DFT results

At the DFT-PBEsol level, Hf2N2S (No. 164) (remark: without LO-TO splitting) shows a highest-frequency Γ mode without LO–TO splitting of 627 cm-1.
At the GFN1-xTB (tight binding) level, wurtzite Si0.5Ge0.5 (No. 186) shows a volume per atom of 23.2 Å³/atom.
At the DFT-PBE level, Ca2TiGeN4 (No. 82) (ε_biax = -2% in the (001) plane) (remark: doubtful) shows a reciprocal of the direction-averaged inverse hole effective mass of 2.328 mₑ.
According to r2SCAN+D4, LaGaO3 (No. 74) (ε_biax = +1.5% in the (010) plane) has an E_strained − E_unstrained of 5.376 meV atom⁻¹ and an average in-plane stress (tensile positive) of 4.823 GPa.
According to PET-MAD-S 1.6 (machine-learned potential), Cs2BaSnBr2Cl4 (No. 139) has a ΔE_f of -2.05 eV atom⁻¹.
According to WC, ordered In0.5Ga0.5AlSe3 (No. 146) has a ΔE_f of -0.67 eV atom⁻¹.
According to DFT-PBEsol, ordered In0.25Al0.75N (No. 156) (remark: without LO-TO splitting) has a highest-frequency Γ mode without LO–TO splitting of 806 cm-1.
At the rev-vdW-DF2 level, PtPdSe4 (P21/c) (+0.5% biaxial strain in the (001) plane) shows an a-axis lattice constant of 5.953 angstrom, a b of 7.830 angstrom, a unit-cell edge length c of 5.777 angstrom, a ρ_calc of 7.615 g/cc, an average nearest-neighbour interatomic distance of 2.452 angstrom and a minimum first-shell distance around Se of 2.442 angstrom.
According to PBEsol+D3(BJ), AuZn2Ge2 (No. 37) has a density of states N(E) averaged over approximately E_F ± 0.2 eV of 0.354 states/eV per atom.
At the r2SCAN+rVV10 level, Sn2ZrSiO6 (Amm2) shows a reciprocal of the direction-averaged inverse hole effective mass of 0.471 mₑ.
According to PET-MAD-S 1.6 (machine-learned potential), PbWO5 (Pc) has a bulk modulus of 124 GPa.
According to PET-MAD-S 1.6 (machine-learned potential), AlGaHfMoO8 (Cm) (+2.4% biaxial strain in the (010) plane) has an E_strained − E_unstrained of 12.63 meV atom⁻¹ and an average in-plane stress (tensile positive) of 6.460 GPa.
According to DFT (LDA), B3PAsSb (No. 156) has an electron effective mass m* of 0.32 mₑ.
According to TPSS, BaLu2Zr (No. 187) has a computed E_gap of 0.00 eV.
According to DFT (LDA), Li2Ga (No. 63) (ε_biax = +1.5% in the (010) plane) has a volume per atom of 14.5 Å³/atom. When unstrained Li2Ga (Cmcm) is measured, the volume is 15.83 Å³/atom (diffraction).
At the DFT-PBEsol level, ordered ZnS0.5Se0.5 (No. 160) (at a pressure of 3 GPa) shows a reciprocal of the direction-averaged inverse hole effective mass of 0.285 mₑ.
At the PET-OMAD-S (machine-learned potential) level, AuCu3-type YTl3 shows a ΔE_f of -0.32 eV atom⁻¹.
According to DFT-PBE, CoB (No. 62) has an a-axis lattice constant of 5.176 angstrom, a b of 3.064 angstrom, a unit-cell edge length c of 3.923 angstrom, a ρ_calc of 7.446 g/cc, an average nearest-neighbour interatomic distance of 1.964 angstrom and a minimum first-shell distance around Co of 2.085 angstrom. When it is measured, a = 5.247, b = 3.045, c = 3.954 Å (Guinier powder XRD, on the paper's own axes) and the density is 7.323 g/cm³ (X-ray).
At the DFT-PBEsol level, VHfCN (No. 160) (ε_biax = -0.5% in the (0001) plane) shows a strain perpendicular to the (0001) plane of 0.329 %.
According to DFT-PBEsol, L12 LaPd3 has a density of states N(E) averaged over approximately E_F ± 0.2 eV of 0.238 states/eV per atom, a mean carrier speed at the Fermi energy of 7.483 10⁵ m/s, a G_Hill of 53.73 GPa, a Hill-averaged Young's modulus of 141.6 GPa, a second-order elastic constant C11 of 193.5 GPa and a second-order elastic constant C12 of 97.62 GPa.
According to PW91, cubic perovskite BaTiO3 ((001) biaxial strain, ε_∥ = +2.4%, ε_⊥ = 0) (remark: doubtful) has a reciprocal of the direction-averaged inverse hole effective mass of 1.289 mₑ.
According to DFT-PBEsol, Nb7NiSi8 (Pm) has a computed E_gap of 0.00 eV.
At the DFT-PBEsol level, a 2D sheet of HfSnSe10 shows a density of states N(E) averaged over approximately E_F ± 0.2 eV of 0.149 states/eV per atom.
According to mBJ, Ge2BiSbS5 (Cm) has a reciprocal of the direction-averaged inverse hole effective mass of 0.204 mₑ.